DFT results

BaMg2O3 (space group Immm), at 12 GPa / DFT-HSE06 / theoretical direct gap Eg,dir 5.147 eV
CsLi₅Bi₂ (space group P3m1) / B1WC / theoretical direct gap Eg,dir 0.576 eV
1T-hafnium diselenide, -0.8% uniaxial strain along [1-100] / HSE06+D3 / theoretical direct gap Eg,dir 2.151 eV / strain energy 0.655 meV per atom / uniaxial stress (tension positive) -0.942 GPa; vs measured: unstrained HfSe2 (1T, P-3m1): smallest direct gap = 2.02 eV (reflectivity)
aluminum niobate (space group I4₁md) / DFT-HSE06 / theoretical direct gap Eg,dir 3.654 eV
Zn4SSe3 (space group P-4m2) / r2SCAN+D3(BJ) / theoretical direct gap Eg,dir 2.076 eV
magnesium orthovanadate (space group Cmce), +1.2% uniaxial strain along [001] / DFT-HSE06 / theoretical direct gap Eg,dir 4.970 eV; vs measured: unstrained Mg3V2O8 (Cmce): optical gap = 3.85 eV (fundamental absorption boundary, optical absorption)
Ga₂Si₂O₇ (space group C2/m), on the lattice of Al2Si2O7 / rev-vdW-DF2 / theoretical direct gap Eg,dir 4.207 eV
Mg₃Zn₂STe₄ (space group Cm), on the lattice of Cd3Zn2STe4 / optB88-vdW / theoretical direct gap Eg,dir 1.322 eV
SrBi₂O₆ (space group P3̄1m) / DFT-HSE06 / theoretical direct gap Eg,dir 2.912 eV
Mg2PbSe4 (space group I-42m) / DD-r2SCANH / theoretical direct gap Eg,dir 1.920 eV
InAl2As2Sb (space group Pm), on the lattice of GaAl2As2Sb / DFT-HSE06 / theoretical direct gap Eg,dir 0.983 eV
gallium nitride (space group P6₃/mmc) / r2SCAN+D3(BJ) / theoretical direct gap Eg,dir 2.262 eV; vs measured: GaN (2H, P63mc): band gap = 3.4 eV
alpha-lithium oxide, -1% uniaxial strain along [001] / PBEsol+D3(BJ) / theoretical direct gap Eg,dir 5.591 eV
tetragonal bismuth oxybromide (space group P4/nmm) / LAK / theoretical direct gap Eg,dir 3.082 eV; vs measured: smallest direct gap = 3.0 eV (293 K, optical absorption)
zirconium germanate (space group Cmmm), -3% biaxial strain in the (001) plane / DFT-HSE06 / theoretical direct gap Eg,dir 3.222 eV
CdHg₃S₄ (space group P4̄3m) / HSE12 / theoretical direct gap Eg,dir 1.114 eV